barium ruthenate (P2<sub>1</sub>/m, #11) was studied in MACE-MPA-0 (machine-learned potential), where its bulk modulus equals 107 GPa.
tetragonal HfTiRhAu3 (P4mm, tetragonal) was studied in BLYP, where its atomic volume equals 18.4 A^3/atom.
SnReS<sub>4</sub> (C2/m, #12) was studied in rVV10, where its atomic volume equals 21.4 A^3/atom.
Within r²SCAN, TiCo (Pnma, #62) is found to have an electronic density of states near the Fermi level (within about 0.2 eV) of 0.854 states/eV per atom.
Measurements on unstrained CF5NS2 (P-1) find a volume of 15.72 Å³/atom (diffraction). Within HSE06+D3, CF<sub>5</sub>NS<sub>2</sub> (P-1, #2) (+2% (100) biaxial strain) is found to have an atomic volume of 16.0 A^3/atom.
calcium nitride (R-3c, #167) was studied in PBEsol, where its atomic volume equals 17.8 A^3/atom.
Within MACE-MPA-0 (machine-learned potential), CrFe<sub>2</sub>Ru (I4/mmm, #139) is found to have a bulk modulus of 146 GPa.
Within TM, Al2SnS (I-42d) is found to have an enthalpy of formation of -0.22 eV per atom.
RbRhSe2 (R-3m) was studied in r²SCAN, where its conduction-band effective mass equals 0.32 m0.
Within EAM (force field), AlMo<sub>3</sub> (Immm, #71) is found to have an atomic volume of 16.1 A^3/atom.
Within LDA, MgPb<sub>3</sub>S<sub>4</sub> (C2/m, #12) (+2% (001) biaxial strain, out-of-plane dimension fixed) is found to have a conduction-band effective mass of 0.26 m0.
Co<sub>3</sub>Pt<sub>5</sub> (P4/mmm, #123) was studied in EAM (force field), where its bulk modulus equals 252 GPa.